First-principles data

Al2Se5 (space group I4/m, no. 87), uniaxial strain ∥ [100]: -1%
functional: HSE06 hybrid DFT
theoretical lowest direct band-gap energy E_dir: 2.527 eV

CuGaSeTe (space group Cc, no. 9)
functional: HISS
theoretical lowest direct band-gap energy E_dir: 1.848 eV
directionally averaged hole effective mass (harmonic mean): 0.275 m_e
experiment: CuGaSeTe (I-42d): band gap 1.4 eV (film, optical transmittance and reflectance)